Computed values

[r2SCAN meta-GGA] BaCa2Pd [Cmcm]: volume per atom = 36 Å3/atom
[r2SCAN meta-GGA] ordered CaMg0.5Zn1.5 [R-3m]: volume per atom = 22 Å3/atom
[r2SCAN+rVV10] BaGeSe3 [Cmce]: volume per atom = 29 Å3/atom
[r2SCAN meta-GGA] Sc2Pt2In3Ga [Cm]: volume per atom = 20 Å3/atom
[r2SCAN meta-GGA] Cr2RhIr [Pmm2]: volume per atom = 13 Å3/atom
[r2SCAN meta-GGA] Zr3SnO4F6 [Fm-3m]: volume per atom = 12 Å3/atom
[r2SCAN meta-GGA] ScZrFe2Ge2C [Cm]: volume per atom = 15 Å3/atom
[r2SCAN meta-GGA] RbNaAgH3 [P2_1/m]: volume per atom = 19 Å3/atom
[r2SCAN meta-GGA] KPH4 [Cmcm]: volume per atom = 17 Å3/atom
[r2SCAN+U+rVV10] CsSrVBr6 [P312]: volume per atom = 40 Å3/atom
[r2SCAN meta-GGA] CrTh3N6 [Cmc2_1]: volume per atom = 16 Å3/atom
[r2SCAN meta-GGA] YIr2Si4 [Pnma]: volume per atom = 16 Å3/atom
[r2SCAN+rVV10] PbO [Imm2]: volume per atom = 19 Å3/atom [lab value: PbO (P4/nmm): volume = 19.88 Å³/atom (300 K, diffraction)]
[r2SCAN+rVV10] AcUZrS6 [P-31c]: volume per atom = 27 Å3/atom
[r2SCAN meta-GGA] Mo4Ru [C2/m]: volume per atom = 15 Å3/atom
[r2SCAN meta-GGA] Sr4Ta2O9 [P2_1/c]: volume per atom = 14 Å3/atom
[r2SCAN meta-GGA] Cu2S [R-3m]: volume per atom = 20 Å3/atom [lab value: Cu2S (P43212): volume = 15.02 Å³/atom (diffraction)]
[r2SCAN+rVV10] Pt2IrS6 [C2/m]: volume per atom = 19 Å3/atom
[r2SCAN meta-GGA] ZrVRh6 [P4/mmm]: volume per atom = 14 Å3/atom
[r2SCAN meta-GGA] LiSr2AtO6 [C2/m]: volume per atom = 13 Å3/atom
[r2SCAN meta-GGA] MgIn15Sn4 [P4/mmm]: volume per atom = 26 Å3/atom
[r2SCAN+U] TlSr2MnO5 [P4/mmm]: volume per atom = 14 Å3/atom
[r2SCAN+rVV10] CsRbSr2As2 [P4mm]: volume per atom = 40 Å3/atom
[r2SCAN+U+rVV10] Rb2InTiBr6 [P2_1/c]: volume per atom = 34 Å3/atom